Computed values

ThIr [Cmcm, no. 63] by DFT (r2SCAN) => calculated band gap 0.00 eV; vs measured: band gap = 0 eV (a metal, no gap)
double perovskite tricalcium tungstate by G0W0 with spin-orbit coupling => calculated band gap 5.20 eV; vs measured: band gap = 3.6 eV (powder, diffuse reflectance)